First-principles data

zircon-type lutetium orthovanadate | vdW-DF3-opt2 | lattice constant a: 7.034 Å | lattice constant c: 6.223 Å; vs measured: a = 7.023, c = 6.231 Å (powder XRD at ambient conditions)
TmAu$_2$ (space group I4/mmm) | r²SCANh | lattice constant a: 3.662 Å | lattice constant c: 8.903 Å; vs measured: a = 3.644, c = 8.896 Å (diffraction)
empressite (AgTe) | PBE0 | lattice constant a: 20.360 Å | lattice constant b: 8.914 Å | lattice constant c: 4.735 Å; vs measured: a = 20.1, b = 8.882, c = 4.614 Å (diffraction, on the paper's own axes)
EuSe$_2$ (europium diselenide) (space group I4/mcm) | LAK | lattice constant a: 6.496 Å | lattice constant c: 7.836 Å; vs measured: a = 6.396, c = 7.859 Å (tetragonal, single crystal, 273 K, single-crystal X-ray diffraction)
rock-salt cadmium oxide | HSE06 hybrid DFT | lattice constant a: 4.705 Å; vs measured: a = 4.69 Å
CsNO3 (space group P31) | LAK | lattice constant a: 10.787 Å | lattice constant c: 7.640 Å; vs measured: a = 10.902, c = 7.74 Å (diffraction)
Cr$_2$(SO$_4$)$_3$ (chromium(III) sulfate) (space group R$\bar{3}$) | r2SCAN meta-GGA | lattice constant a: 8.137 Å | lattice constant c: 22.078 Å; vs measured: a = 8.132, c = 21.943 Å (hexagonal)
Gd$_2$CuO$_4$ (gadolinium cuprate) (space group I4/mmm) | HSE06 hybrid DFT | lattice constant a: 3.887 Å | lattice constant c: 11.860 Å; vs measured: a = 3.89, c = 11.85 Å (tetragonal)